First-principles data

Compound; Symmetry; Case; observed; Functional; Remark; Result
Sn3Se2Te; P-3m1; -; -; rev-vdW-DF2; -; heat of formation -0.4 eV atom⁻¹
In2LaNaI6; R3; -4.5% uniaxial strain along [0001]; -; HSE; -; "lattice parameter along the a axis 8.667 Å; c 20.99 Å; ρ 4.207 g/cm³; average nearest-neighbor distance 3.232 Å; shortest Na nearest-neighbour distance 3.209 Å; largest Na–ligand distance in the first coordination shell 3.309 Å"
PbNi5As; P4/mmm; -; -; r²SCAN; -; "ρ 10.32 g/cm³; average nearest-neighbor distance 2.423 Å; lattice parameter along the a axis 3.777 Å; c 6.495 Å; average Pb-site bond length (12 nearest neighbors) 2.673 Å"
Al4BAs3Sb2; Cm; -; -; optB88-vdW; -; hole eff. mass (directional harmonic avg.) 0.230 m_e
ZnAg2SiS2Te2; Cm; -; -; HSE; -; heat of formation -0.4 eV atom⁻¹
TaTiVO6; P42nm; -; -; r²SCAN; doubtful; hole eff. mass (directional harmonic avg.) 2.133 m_e
Cu6LuN8; Fm-3m; -; -; r²SCAN; -; "DOS within ~0.4 eV of E_F 0.331 states/eV per atom; DOS spin polarization near E_F -24.21 %; G_Hill 35.80 GPa; polycrystalline Young's modulus (Hill) 99.60 GPa; elastic stiffness constant C11 194.4 GPa; elastic stiffness constant C12 131.5 GPa"
FeCuO2; C2/m; +2.4% biaxial strain in the (001) plane, other dimensions held; unstrained FeCuO2 (delafossite, rhombohedral, R-3m): saturation moment per atom = 1.25 μB (powder, in a saturating field, 8 K, pulsed-field magnetization); GGA-PBEsol; -; net magnetic moment μ 0.0 μ_B/atom
CuCo; R-3m; at 2 GPa; -; GGA-PBEsol; -; volume per atom 11 Å3/atom
La4PSbAs2; Cmmm; -2.25% biaxial strain in the (001) plane; -; GGA-PBEsol; -; "DOS within ~0.2 eV of E_F 0.135 states/eV per atom; E_strain 12.69 meV per atom; mean biaxial stress (tension positive) -3.156 GPa"
VAgO3; C2/m; -; -; r²SCAN; -; median energy of optical transitions 5.143 eV
Fe2RuCr; P4/mmm; -; -; BEEF-vdW; doubtful; volume per atom 12 Å3/atom